DFT results

crystal  symmetry  functional  volume per atom [Å3/atom]  lab value
CuI  C2/m  vdW-DF-cx  26.9  CuI (F-43m): volume = 27.74 Å³/atom (diffraction)
orthorhombic Y2ScO3Cl3  Cmme  r2SCAN+D4  16.6  -